{"compound": "triclinic PbBiGaHf2Ti3O16", "space_group": "P-1", "system": "(010) surface", "method": "band alignment in G0W0 (on r2SCAN's bands)", "ionisation energy by G0W0 [eV]": 9.07, "electron affinity by G0W0 [eV]": 5.86}
{"compound": "orthorhombic CoIrSi (cobalt iridium silicide)", "space_group": "Pnma", "system": "(210) surface, slab: large", "method": "r2SCAN meta-GGA", "adsorption energy of H2O by r2SCAN [eV]": -0.65, "adsorption energy of NH3 by r2SCAN [eV]": -1.03, "adsorption energy of H2O less that of NH3 by r2SCAN [eV]": 0.39}
{"compound": "Ni7FeO8", "space_group": "Fm-3m", "method": "r2SCANh", "computed band gap [eV]": 1.8}
{"compound": "defect chalcopyrite cadmium thiogallate", "space_group": "I-4", "method": "r2SCAN+rVV10", "bulk modulus [GPa]": 46}
{"compound": "orthorhombic Er2RhSi3 (erbium rhodium silicide)", "space_group": "Fddd", "system": "(112) surface", "method": "r2SCAN+rVV10", "surface energy [J/m2]": 1.6}
{"compound": "monoclinic ordered BeSn0.5Si0.5As2", "space_group": "Pc", "method": "HSE06 hybrid DFT", "computed band gap [eV]": 1.4}
{"compound": "triclinic Mg3Hf5O13 (magnesium hafnium oxide)", "space_group": "P-1", "method": "r2SCAN meta-GGA", "volume [Å³/atom]": 12}
{"compound": "Bi4UNb10TcO36", "space_group": "P-1", "method": "r2SCAN meta-GGA", "shear modulus [GPa]": 66, "Young's modulus [GPa]": 157}
{"compound": "orthorhombic Ca2ZrO4 (calcium zirconium oxide)", "space_group": "Pmc21", "system": "(001) surface", "method": "r2SCAN meta-GGA", "surface energy [J/m2]": 1.2}
{"compound": "Mg6AlO8", "space_group": "Fm-3m", "method": "r2SCAN meta-GGA", "bulk modulus [GPa]": 150}
{"compound": "monoclinic Ag5Ga4Te9 (silver gallium telluride)", "space_group": "C2", "method": "r2SCAN meta-GGA", "formation energy [eV/atom]": -0.3}
{"compound": "monoclinic Cu2GaS3 (copper gallium sulfide)", "space_group": "Cc", "system": "(30-1) surface", "method": "r2SCAN meta-GGA", "remark": "on the second side of (30−1), with the saddle 0.24 eV below the gas", "barrier to splitting gaseous H2O in r2SCAN [eV]": 0.00}
{"compound": "trigonal Hf4Sn2C3 (hafnium tin carbide)", "space_group": "P-3m1", "system": "NM calculation", "method": "r2SCAN meta-GGA", "formation energy [eV/atom]": -0.8}
{"compound": "trigonal Lu7As3Se6", "space_group": "P-31m", "system": "elements: metals", "method": "r2SCAN meta-GGA", "energy of the cheapest swap of two unlike atoms [eV]": 11.09}
{"compound": "TiAg2Al5", "space_group": "P4/nmm", "method": "r2SCAN meta-GGA", "density [g/cm³]": 5.19, "energy above competing phases [meV/atom]": 29, "cohesive energy [eV/atom]": 3.76, "states at Fermi level [per eV per atom]": 0.18}
{"compound": "AgGa3Te5", "space_group": "P213", "method": "r2SCAN+rVV10", "bulk modulus [GPa]": 24}
{"compound": "trigonal SrZn2F6 (strontium zinc fluoride)", "space_group": "P-31m", "system": "(20-21) surface", "method": "r2SCAN meta-GGA", "surface energy [J/m2]": 0.6}
{"compound": "rhombohedral La3SnO6 (lanthanum tin oxide)", "space_group": "R-3", "method": "r2SCAN meta-GGA", "shear modulus [GPa]": 38, "Young's modulus [GPa]": 103}
{"compound": "BaPt4Si2", "space_group": "P4/mmm", "method": "r2SCAN meta-GGA", "formation energy [eV/atom]": -0.6}
{"compound": "Bi6Zr5Se16", "space_group": "C2/m", "method": "rev-vdW-DF2", "density [g/cm³]": 6.96, "energy above competing phases [meV/atom]": 54, "states at Fermi level [per eV per atom]": 0.42}
{"compound": "monoclinic CaMgTeSe", "space_group": "P21/m", "method": "an optimally tuned hybrid (PBE-based)", "tuned share of exact exchange at short range [%]": 38.3, "spread of the Wannier function that it's tuned on [Å²]": 3.00}
{"compound": "rhombohedral ScRhZrRuTe2", "space_group": "R3m", "system": "(11-20) surface", "method": "r2SCAN meta-GGA", "remark": "on (11−20), C next to Ru and Zr, H to Ru", "barrier to splitting gaseous CH4 in r2SCAN [eV]": 0.28, "barrier to splitting adsorbed CH4 in r2SCAN [eV]": 0.52, "transition-state energy for splitting CH4 in r2SCAN [eV]": 0.28}
{"compound": "Ta2CP", "space_group": "P63/mmc", "system": "(10-12) surface", "method": "r2SCAN meta-GGA", "surface energy [J/m2]": 2.2}
{"compound": "Ca10(CO3)(PO4)6", "space_group": "P1", "method": "an estimate of Ce³⁺'s light (r2SCAN+U ΔSCF and a learned potential's force constants)", "estimated Stokes shift of Ce³⁺ [eV]": 0.41, "estimated width of each of Ce³⁺'s two emission bands at 300 K [meV]": 254}
{"compound": "Ti6C5H", "space_group": "C2/m", "method": "r2SCAN meta-GGA", "volume [Å³/atom]": 10}
{"compound": "trigonal Sn(SeO4)2 (tin(IV) selenate)", "space_group": "P-3", "system": "(0001) surface", "method": "HSE06, as a correction to r2SCAN+rVV10", "ionisation energy by HSE06 [eV]": 10.51, "electron affinity by HSE06 at the most stable face [eV]": 6.50}
{"compound": "tetragonal Cu2CdSiS4", "space_group": "I-42m", "method": "HSE06 hybrid DFT", "computed least direct gap [eV]": 2.30, "computed band gap with spin-orbit coupling [eV]": 2.29, "density [g/cm³]": 4.23, "energy above competing phases [meV/atom]": -28, "observed": "Cu2CdSiS4 (Pmn21): band gap 2.52 eV (powder, UV/Vis/NIR diffuse reflectance); Cu2CdSiS4 (low-temperature, orthorhombic, Pmn21): density 4.2621 g/cm³ (X-ray density); Cu2CdSiS4 (orthorhombic, Pmn21): band gap 2.45 eV"}
{"compound": "monoclinic Ag5CuB10O18", "space_group": "P21", "method": "r2SCAN meta-GGA", "formation energy [eV/atom]": -2.0}
{"compound": "monoclinic Ag2HfO3 (silver hafnium oxide)", "space_group": "C2/m", "method": "r2SCAN meta-GGA", "shear modulus [GPa]": 25, "Young's modulus [GPa]": 69}
{"compound": "monoclinic HgSn3SbAs", "space_group": "P21/m", "method": "r2SCAN+rVV10", "density [g/cm³]": 7.90, "energy above competing phases [meV/atom]": 69, "cohesive energy [eV/atom]": 2.80, "states at Fermi level [per eV per atom]": 0.40}
{"compound": "monoclinic Sr7HgSc16Se32 (strontium mercury scandium selenide)", "space_group": "C2/m", "method": "HSEsol", "net magnetic moment [μB/atom]": 0.0}
{"compound": "trigonal Al2Ge3O9", "space_group": "P321", "method": "r2SCAN meta-GGA", "density [g/cm³]": 3.64, "energy above competing phases [meV/atom]": 30, "cohesive energy [eV/atom]": 5.50}